| crystal | space group | theory | volume [Å3/atom] | expt. |
|---|---|---|---|---|
| LiGaSi | F-43m | r²SCAN | 16.8 | volume 18.83 Å³/atom (diffraction) |